Computed values

[DFT (LDA)] CoNi3Si8 (Pm-3m): density of states N(E) averaged over approximately E_F ± 0.4 eV = 0.216 states/eV per atom
[DFT-PBE] trigonal In3Ag5 (No. 164): lattice parameter a = 3.106 Å, unit-cell edge length c = 20.25 Å
[DFT-PBEsol] orthorhombic rubidium aluminate (RbAlO2) (No. 33), (100) surface plane, 8.5 Å thick film: ionization potential (IP) = 2.76 eV
[DFT (LDA)] tetragonal RuTiO4(100) (No. 113), 7.0 Å thick film: density of states N(E) averaged over approximately E_F ± 0.2 eV = 0.769 states/eV per atom
[DFT-PBE] indium(III) phosphide (InP), (110) slab, about 8 Å thick, with nitrogen in place of the outermost phosphorus: ionization potential (IP) = 4.79 eV
[r2SCAN+SOC] Pd (Fm-3m), (001) surface, 11.6 Å film: computed bandgap energy = 0.00 eV [measured: bulk Pd (Fm-3m): band gap 0 eV (a metal, no gap)]
[DFT-PBEsol] tetragonal CdMgTe2 (No. 122): heat of formation = -0.60 eV atom⁻¹
[SevenNet-l3i5 (machine-learned potential)] Ba3Sr3GaBiO2 (P-4m2): cell volume per atom = 31.4 Å³/atom
[DFT-PBE] rhombohedral In2CS(11-20) (No. 160), 3.8 Å thick film: ionization potential (IP) = 5.16 eV
[DFT-PBEsol] monoclinic Cu2Ni(110) (No. 12), 9.9 Å thick film (remark: doubtful): density of states N(E) averaged over approximately E_F ± 0.2 eV = 0.702 states/eV per atom
[optB86b-vdW] trigonal SnMg2S3(10-10) (No. 164), 6.6 Å thick film: electron affinity = 3.71 eV
[PET-OMat-S (machine-learned potential)] rhombohedral chromium(III) telluride (Cr2Te3) (No. 148): cell volume per atom = 25.3 Å³/atom [measured: Cr2Te3 (P-31c): volume 24.27 Å³/atom (diffraction)]
[PET-OMat-S+D3(BJ) (machine-learned potential)] rhombohedral GeCrTe3 (No. 148): cell volume per atom = 26.4 Å³/atom [measured: volume 27.36 Å³/atom (270 K, diffraction)]
[DFT (LDA)] Mo3InSe3 (P63/m), Ga substituting for In, 1 in 4: lattice parameter a = 8.524 Å, unit-cell edge length c = 4.454 Å, average bond length at the dopant site (12 nearest neighbors) = 3.300 Å, relative variation of the volume per atom = -1.722 %
[DFT-PBE] rhombohedral yttrium(III) oxide (Y2O3) (No. 167) (remark: doubtful: it includes the strain energy of another functional's geometry): heat of formation = -3.52 eV atom⁻¹ [measured: Y2O3 (C): formation enthalpy -1905.3 kJ/mol (298 K)]
[RPBE] rhombohedral Sn2GeSi(11-20) (No. 160), hydrogen-terminated film, 8.6 Å thick: computed direct band gap = 0.930 eV
[MACE-MPA-0 (machine-learned potential)] tetragonal ZrHf3C2N2 (No. 139), O substituting for N (ON), 1-in-8 replacement: substitutional energy = -1.64 eV
[DFT (LDA)] monoclinic InYTe2Cl2 (No. 7), two-dimensional structure, 1L (remark: doubtful): ionization potential (IP) = 5.88 eV
[DFT-PBEsol] bct tin(110) (No. 139), 10.0 Å thick film: density of states N(E) averaged over approximately E_F ± 0.2 eV = 0.521 states/eV per atom
[DFT-PBE] rhombohedral Ti4WC5 (No. 166), P substituting for C (PC) (site 2 of 3), 6.67% P substitution: density of states N(E) averaged over approximately E_F ± 0.4 eV = 0.288 states/eV per atom
[PW91] monoclinic AlGa3As2PSb (No. 6) (remark: doubtful: the gap is so narrow that the bands may be inverted): hole effective mass (harmonic mean over directions) = 0.301 m₀
[LAK] hexagonal Co3Ti3Ge2Si (No. 174), As substituting for Ge (AsGe) (next to 3 Co and 6 Ti), 16.7% As substitution: density of states N(E) averaged over approximately E_F ± 0.4 eV = 0.686 states/eV per atom
[PW91] cristobalite-type boron phosphate, neutral native B interstitial (B_i), relative to the pure elements, supercell of 30 atoms (remark: doubtful: it includes the strain energy of another functional's geometry): E_form = 3.77 eV
[DFT (r2SCAN)] tetragonal zinc tin antimonide (ZnSnSb2) (No. 122): lattice parameter a = 6.313 Å, unit-cell edge length c = 12.67 Å [measured: a = 6.284, c = 12.556 Å (295 K, powder XRD)]
[SCAN] trigonal HfSeTe (No. 156), two-dimensional structure, 5-layer stack (remark: doubtful: it includes the strain energy of another functional's geometry): cleavage energy = 0.03 J/m2
[DFT-PBE] BiSbTe3, two-dimensional structure: electron affinity = 4.24 eV
[PET-OMAD-S (machine-learned potential)] monoclinic ReTaSi4 (No. 12): cell volume per atom = 13.6 Å³/atom
[DFT (LDA)] monoclinic AlGaAs2 (No. 8), neutral vacant Ga site (VGa) (site 2 of 3), 36-atom supercell (remark: doubtful: the moment doesn't fit the electron count, so bands are partly filled on this k-mesh): total magnetic moment per cell = 0.862 Bohr magnetons, maximum local spin moment = 0.105 Bohr magnetons
[DFT (r2SCAN)] BaMoS4 (I41/a), (001) surface, 16.2 Å film: mean nearest-neighbour (NN) spacing = 2.355 Å, film thickness (nucleus to nucleus) = 14.82 Å, shortest interatomic contact = 2.179 Å
[optB86b-vdW] HfSTe (P3m1), sheet, 1 layer: density of states N(E) averaged over approximately E_F ± 0.2 eV = 0.222 states/eV per atom
[DFT-PBE] tetragonal GeSc2S4 (No. 119): effective mass of electrons = 0.48 m₀
[GFN1-xTB (tight binding)] monoclinic SnW2TiS8 (No. 12): density of states N(E) averaged over approximately E_F ± 0.4 eV = 0.579 states/eV per atom, Voigt–Reuss–Hill shear modulus = 24.24 GPa, modulus of elasticity (Hill average) = 58.34 GPa, max. Γ phonon freq. (computed cell) = 377.1 cm⁻¹, ν_H = 0.203, longitudinal wave velocity of the polycrystalline aggregate = 3.319 km/s